First-principles data

Task: estimate the r2SCAN meta-GGA result for Au$_8$Pt$_9$Sr$_2$ [R-3m].
Answer: cell volume per atom 18.6 Å^3/atom

Q: What does r2SCAN meta-GGA give for TmNi4In [F-43m]?
A: The cell volume per atom is 13.9 Å^3/atom.
When it is measured, the volume is 14.25 Å³/atom (diffraction).